Calculated properties

Measurements on unstrained Sc2O3 (Ia-3) find a highest zone-centre phonon of 669 cm⁻¹ (powder, Raman). Within LDA, Sc2O3 (P63/mmc) (on the lattice of In2O3) (remark: without LO-TO splitting) is found to have a maximum zone-center phonon frequency (no LO-TO splitting) of 594 1/cm.

Zr3PdPt2Zn3In3 (Imm2, no. 44) was studied in r²SCAN (remark: without LO-TO splitting), where its maximum zone-center phonon frequency (no LO-TO splitting) equals 204 1/cm.

Within HISS, MgZrIrCu (F-43m) (remark: without LO-TO splitting) is found to have a maximum zone-center phonon frequency (no LO-TO splitting) of 293 1/cm.

Hf2CB (I4_1/amd, no. 141) was studied in SevenNet-l3i5 (machine-learned potential) (remark: without LO-TO splitting), where its maximum zone-center phonon frequency (no LO-TO splitting) equals 541 1/cm.

Ag2GeS3 (Cmc2_1, no. 36) was studied in r²SCAN (remark: without LO-TO splitting), where its maximum zone-center phonon frequency (no LO-TO splitting) equals 415 1/cm.

Be2AsP7 (P1) was studied in GGA-PBEsol (remark: without LO-TO splitting), where its maximum zone-center phonon frequency (no LO-TO splitting) equals 593 1/cm.

As measured, MoSe2 (bilayer, P63/mmc) has a highest zone-centre phonon of 354 cm⁻¹ (few layers, 2 layers, 4 K, near-resonant Raman). 3R-MoSe2 (R3m, no. 160) was studied in LDA (remark: without LO-TO splitting), where its maximum zone-center phonon frequency (no LO-TO splitting) equals 348 1/cm.

Within r²SCAN, TaAlCu4 (F-43m, no. 216) (remark: without LO-TO splitting) is found to have a maximum zone-center phonon frequency (no LO-TO splitting) of 373 1/cm.

Within GGA-PBEsol, Ta4SiC2Sb (P-6m2, no. 187) (remark: without LO-TO splitting) is found to have a maximum zone-center phonon frequency (no LO-TO splitting) of 639 1/cm.

Within optB88-vdW, Sr4As2HBr (R-3m, no. 166) (remark: without LO-TO splitting) is found to have a maximum zone-center phonon frequency (no LO-TO splitting) of 640 1/cm.

ordered Ga0.2In0.8As0.6Sb0.4 (R3m, no. 160) was studied in GGA-PBEsol (remark: without LO-TO splitting), where its maximum zone-center phonon frequency (no LO-TO splitting) equals 241 1/cm.

Sr4SnTe5 (I4/mmm, no. 139) (+1.5% strain applied along the [001] axis) was studied in GGA-PBEsol (remark: without LO-TO splitting), where its maximum zone-center phonon frequency (no LO-TO splitting) equals 132 1/cm.

Within PET-OMat-S (machine-learned potential), Re3N (P-6m2) (remark: without LO-TO splitting) is found to have a maximum zone-center phonon frequency (no LO-TO splitting) of 469 1/cm.

Within r²SCAN, KYSSe (R3m) (remark: without LO-TO splitting) is found to have a maximum zone-center phonon frequency (no LO-TO splitting) of 259 1/cm.

ordered Ge0.75Si0.25 (C2/m, no. 12) was studied in GGA-PBEsol (remark: without LO-TO splitting), where its maximum zone-center phonon frequency (no LO-TO splitting) equals 392 1/cm.

Cd6SeS3Te2 (C2, no. 5) (shear strain of +3.6% between the [100] and [010] directions) was studied in HSE (remark: without LO-TO splitting), where its maximum zone-center phonon frequency (no LO-TO splitting) equals 266 1/cm.

TiCu3 (Fm-3m, no. 225) (at the lattice parameters of VCu3) was studied in GGA-PBEsol (remark: without LO-TO splitting), where its maximum zone-center phonon frequency (no LO-TO splitting) equals 300 1/cm.

Within r²SCAN, Mg2Zn5S7 (R3m, no. 160) (remark: without LO-TO splitting) is found to have a maximum zone-center phonon frequency (no LO-TO splitting) of 420 1/cm.

Pt3Ag2Cu (P-3m1, no. 164) was studied in GGA-PBEsol (remark: without LO-TO splitting), where its maximum zone-center phonon frequency (no LO-TO splitting) equals 242 1/cm.

monoclinic Cu2GeS3 (Cc) was studied in r²SCAN (remark: without LO-TO splitting), where its maximum zone-center phonon frequency (no LO-TO splitting) equals 398 1/cm.

Within r²SCAN, ordered CdAl0.75Ga0.25AsO (P1, no. 1) (remark: without LO-TO splitting) is found to have a maximum zone-center phonon frequency (no LO-TO splitting) of 680 1/cm.

Within SevenNet-0 (machine-learned potential), KNaSnF6 (P312, no. 149) (remark: without LO-TO splitting) is found to have a maximum zone-center phonon frequency (no LO-TO splitting) of 510 1/cm.

AuPbAs (R3m, no. 160) was studied in PET-MAD-S 1.6+D3(BJ) (machine-learned potential) (remark: without LO-TO splitting), where its maximum zone-center phonon frequency (no LO-TO splitting) equals 255 1/cm.

Within GGA-PBEsol, AgCuAl2Te4 (I-42m, no. 121) (remark: without LO-TO splitting) is found to have a maximum zone-center phonon frequency (no LO-TO splitting) of 336 1/cm.

FrLuSe2 (R-3m, no. 166) (+0.8% (10-10) biaxial strain) was studied in r²SCAN (remark: without LO-TO splitting), where its maximum zone-center phonon frequency (no LO-TO splitting) equals 168 1/cm.

K3H2F (I4/mmm, no. 139) was studied in GGA-PBEsol (remark: without LO-TO splitting), where its maximum zone-center phonon frequency (no LO-TO splitting) equals 721 1/cm.

Nb4Ru3Al (P4/mmm, no. 123) was studied in GGA-PBEsol (remark: without LO-TO splitting), where its maximum zone-center phonon frequency (no LO-TO splitting) equals 299 1/cm.

Within r²SCAN, LaBiO3 (R-3, no. 148) (pressurized to 2 GPa) (remark: without LO-TO splitting) is found to have a maximum zone-center phonon frequency (no LO-TO splitting) of 566 1/cm.

GeSi6C (P3m1) (+1.5% biaxial strain in the (0001) plane) was studied in r²SCAN (remark: without LO-TO splitting), where its maximum zone-center phonon frequency (no LO-TO splitting) equals 639 1/cm.

CaMg2P2 (P-3m1, no. 164) (-1.2% strain applied along the [0001] axis) was studied in PET-OMat-S (machine-learned potential) (remark: without LO-TO splitting), where its maximum zone-center phonon frequency (no LO-TO splitting) equals 316 1/cm.

ordered Mg0.25Cd0.75S0.75Se0.25 (P3m1, no. 156) (pressurized to 2 GPa) was studied in GGA-PBEsol (remark: without LO-TO splitting), where its maximum zone-center phonon frequency (no LO-TO splitting) equals 335 1/cm.

ordered Rb2NaAs0.5P0.5 (P-6m2, no. 187) (at the lattice parameters of K4Na2AsP) was studied in GGA-PBEsol (remark: without LO-TO splitting), where its maximum zone-center phonon frequency (no LO-TO splitting) equals 181 1/cm.